| compound | symmetry | case | theory | result | expt. |
|---|---|---|---|---|---|
| La1 N1 O2 Zr1 | I2<sub>1</sub>2<sub>1</sub>2<sub>1</sub> | - | SevenNet-l3i5 (machine-learned potential) | mean atomic volume 14.5 Å³/atom | - |
| MgZnO2 | P4/mmm | +3% biaxial strain in the (001) plane | GW (G₀W₀@PBE) | calculated minimum direct energy gap 3.698 eV | MgZnO2 (alloy, P63mc): band gap = 4.5 eV (film) |